DFT results

According to DFT (PBEsol), Al3NP2 (Imm2) has a calculated smallest direct gap of 0.238 eV.
At the DFT (PBEsol) level, In2Ga2AlSb5 (R3m) shows a bulk modulus of 47 GPa.
At the DFT (PBEsol) level, InGa3N4 (Amm2) (under biaxial strain of +2% in the (001) plane) shows an E(ε) − E(0) of 5.852 meV per atom and an average in-plane stress (tensile positive) of 3.986 GPa.
According to r2SCAN+D3(BJ), silicon(IV) selenide (P-3m1) has a calculated smallest direct gap of 1.481 eV.
At the r2SCAN meta-GGA level, Rb2ZnCl4 (I4/mmm) shows an average volume per atom of 28.4 Å^3/atom. Measurements on Rb2ZnCl4 (Pnma) find a volume of 30.66 Å³/atom (diffraction).
According to MGGAC, Mg2Sn2PAs3 (C2) has a hole effective mass mh* harmonically averaged over directions of 0.331 m₀.
According to DFT (PBEsol), TiAu2 (I4/mmm) ((100) plane strained biaxially by +2.4%, remaining dimensions unchanged) has a net magnetization of 0.12 Bohr magnetons per atom.
According to r2SCAN meta-GGA, Sr2Ag3In (Cm) (with the lattice vectors of Ba2Ag3In) has an EPC constant λ of 0.480 and an electron mean free path at 300 K of 4.245 nm.
According to r2SCAN meta-GGA, RhAsS (P213) has a G_Hill of 102.3 GPa, an isotropic Young's modulus in the Voigt–Reuss–Hill (VRH) scheme of 251.7 GPa, a C11 of 338.4 GPa, a C12 of 63.91 GPa and a C44 of 83.94 GPa.
According to DFT (PBEsol), VRhSn (F-43m) has a G_Hill of 49.05 GPa, an isotropic Young's modulus in the Voigt–Reuss–Hill (VRH) scheme of 133.9 GPa, a C11 of 231.6 GPa, a C12 of 131.2 GPa and a C44 of 48.31 GPa.
According to DFT (PBEsol), Cd4ZnSe5 (I-4m2) has a lowest q = 0 optical phonon frequency ν_opt (minus sign if imaginary) of 34.38 cm^-1.
At the HISS+SOC level, TiRhCu2 (I4/mmm) shows a calculated energy band gap of 0.00 eV.
At the DFT-LDA level, AlCu (P6/mmm) (+2.4% uniaxial strain along [1-100]) (remark: doubtful) shows an E(ε) − E(0) of 3.850 meV per atom.
According to DFT-LDA, Sn2NbS3Se3 (P3m1) (at 2 GPa) has an average volume per atom of 20.8 Å^3/atom.
At the DFT (PBEsol) level, Ti2Ru3RhAl2 (P4/mmm) shows a lowest q = 0 optical phonon frequency ν_opt (minus sign if imaginary) of 90.64 cm^-1, an e-ph resistivity at 300 K (I ∥ ab) of 8.795 μΩ·cm, a phonon-induced electrical resistivity in the c direction at 300 K of 9.117 μΩ·cm, an EPC constant λ of 0.148 and an electron mean free path at 300 K of 19.90 nm.
According to r2SCAN meta-GGA, Cs2AuF (R-3m) has an average volume per atom of 35.6 Å^3/atom.